BaAl2S4 [P4/nbm, #125] was studied in AM05, where its volume equals 25 Å³ per atom.
Within HSE06+D3, ZnTe [R-3m] is found to have a volume of 28 Å³ per atom. In the lab, ZnTe (F-43m) shows a volume of 28.08 Å³/atom (diffraction).